Computed values

iron bismuth oxide FeBiO4 [Cmmm, No. 65], neutral bismuth vacancy, 24-atom simulation cell
functional: DFT-PBEsol
DOS within ~0.4 eV of EF: 0.491 states/eV per atom
electron spin polarization in an energy window around EF: -13.10 %
total spin moment ms of the cell: 9.972 μB
max. atomic spin moment ms: 1.993 μB

Cd2HgO3 [Imm2], (010) surface, 5.4 Å film
functional: HSE06+BSE
EB of the lowest-lying direct exciton: 0.685 eV
optical gap (lowest bright exciton): 0.689 eV

RuB [P63/mmc]
functional: hybrid DFT (HSE06)
computed VBM–CBM gap: 0.00 eV

CdCN2 [R-3m], V substituting for Cd, 25% V
functional: DFT-PBEsol
total spin moment ms of the cell: 2.938 μB
max. atomic spin moment ms: 2.193 μB

scandium molybdenum nitride Sc3MoN4 [P2/c, No. 13], boron-for-nitrogen substitution (next to 1 Mo and 5 Sc), 1 in every 16 substituted
functional: mBEEF
DOS within ~0.4 eV of EF: 0.209 states/eV per atom

F2MnSr2Te2 [P-4m2, No. 115], neutral strontium-on-manganese antisite defect, 28-atom simulation cell
functional: DFT-PBEsol
total spin moment ms of the cell: 5 μB
max. atomic spin moment ms: 4.079 μB

La2WN4 [Fddd], (001) surface, 13.1 Å film
functional: BEEF-vdW
electron affinity (EA): 3.86 eV

intermetallic Zr2AgIn [P4/mmm, No. 123], neutral zirconium vacancy, 32-atom simulation cell
functional: hybrid DFT (HSE06)
DOS within ~0.4 eV of EF: 0.636 states/eV per atom

(110) intermetallic Mg4Au3Ga surface [P4/mmm, No. 123], 6.9 Å thick film
functional: DFT (r2SCAN)
remark: doubtful
DOS within ~0.2 eV of EF: 0.336 states/eV per atom

strontium zirconium lead oxide Sr2ZrPbO6 [P21/c, No. 14]
functional: hybrid DFT (HSE06)
computed widest DOS gap near the Fermi level EF: 3.911 eV
computed HOMO-LUMO gap: 3.911 eV

intermetallic CeNiZn [P-62m, No. 189]
functional: DFT (r2SCAN)
lattice constant a: 7.010 Å
cell length c: 3.801 Å
experiment: a = 7.141, c = 3.888 Å

BSe, sheet
functional: WC
electron affinity (EA): 2.52 eV

titanium iridium cobalt silicide TiIrCoSi [F-43m, No. 216], (110) surface, 6.3 Å thick film
functional: SevenNet-0 (machine-learned potential)
remark: not the ground state
surface energy σ: 1.21 J m-2

Br4Cl2CsInPb [C2, No. 5]
functional: DFT-PBEsol
harmonic mean of the directional hole effective masses: 4.532 m_0
excess enthalpy over a mechanical mixture of P312 CsPbInCl6 and P312 CsPbInBr6: -0.625 meV/atom

lithium mercury indium sulfide LiHg2InS4 [Pmn21, No. 31]
functional: MACE-MPA-0 (machine-learned potential)
heat of formation: -0.54 eV per atom

copper platinum fluoride CuPtF6 [R-3, No. 148], (10-10) surface, 5.8 Å thick film
functional: DFT (LDA)
net magnetization: 0.12 μ_B/atom

intermetallic AgCuAl3 [P-3m1, No. 164], palladium-for-silver substitution, 1 in every 8 substituted
functional: BEEF-vdW
remark: doubtful: it includes the strain energy of another functional's geometry
substitution energy: -2.24 eV

intermetallic Mg8Ag6Sn [R-3, No. 148]
functional: DFT-PBEsol
V/N: 20.6 A^3/atom

In8Al [I4/mmm], (100) surface, 20.3 Å film
functional: r2SCAN+D4+SOC
DOS within ~0.2 eV of EF: 0.442 states/eV per atom

(11-20) Br2HK surface [P63/mmc, No. 194], 10.2 Å thick film
functional: DFT (r2SCAN)
computed VBM–CBM gap: 5.24 eV

CaMgGe [Pnma], (001) surface, 16.6 Å film
functional: hybrid DFT (HSE06)
electron affinity (EA): 2.28 eV

barium vanadium oxide Ba2V5O9 [P4/mmm, No. 123], nitrogen-for-oxygen substitution (site 4 of 4), 1 in every 18 substituted
functional: r2SCAN+rVV10
DOS within ~0.4 eV of EF: 0.345 states/eV per atom

(111) intermetallic SrTl3 surface [Pm-3m, No. 221], 16.9 Å thick film
functional: r2SCAN+SOC
remark: doubtful: the cells may differ in a second way, such as a distortion that only some of them made, so their differences needn't come from the stated change
vacuum work function: 3.24 eV

La6Ir2PtNi [R3], Pd substituting for Pt, 1 in 4
functional: DFT (r2SCAN)
lattice constant a: 7.206 Å
cell length c: 19.88 Å
average nearest-neighbor distance at the 7-coordinate dopant site: 3.008 Å
ΔV_atom/V_atom: -0.082 %

intermetallic La2Ir2Pt4Zn [C2/m, No. 12]
functional: r2SCAN+rVV10
remark: doubtful: it includes the strain energy of another functional's geometry
excess enthalpy over a mechanical mixture of P-3m1 La2Pt6Zn and P-3m1 La2Ir6Zn: 61.21 meV/atom

intermetallic MnAl2Ga [P42/mnm, No. 136]
functional: DFT-PBEsol
density ρ: 4.675 g cm⁻³
average nearest-neighbor distance: 2.396 Å
lattice constant a: 6.130 Å
cell length c: 6.753 Å
mean Ga–neighbor distance (2 nearest neighbors): 2.370 Å
mean Al–neighbor distance (2 nearest neighbors): 2.458 Å

lanthanum bismuth oxide LaBiO3 [Pnma, No. 62], (100) surface, 9.7 Å thick film
functional: DFT-PBEsol
computed Eg^dir: 2.402 eV

intermetallic Ca2Au2Cu [Immm, No. 71]
functional: AM05
remark: doubtful: it relaxed to a cell whose proportions differ from the given one's by over 8%
heat of formation: -0.49 eV per atom

tantalum selenide TaSe2 [P-6m2, No. 187], sheet, thickness 1 layer
functional: r2SCAN+rVV10
vacuum work function: 5.57 eV
experiment: TaSe2 (P63/mmc): work function 5.5 eV (film, 4 layers, in-situ ultraviolet photoemission)

CsS3 [P-1]
functional: DFT (LDA)
computed Eg^dir: 1.808 eV

cadmium tin selenide Cd2SnSe4 [I-4, No. 82], titanium-for-tin substitution, 1 in every 5 substituted
functional: TM
computed widest DOS gap near the Fermi level EF: 1.252 eV
computed HOMO-LUMO gap: 1.252 eV

(100) F4KMoNaO2 surface [P4/nmm, No. 129], 9.0 Å thick film
functional: hybrid DFT (HSE06)
average nearest-neighbor distance: 1.988 Å
slab thickness between the outermost nuclei: 8.932 Å
minimum atomic pair distance r_min: 1.733 Å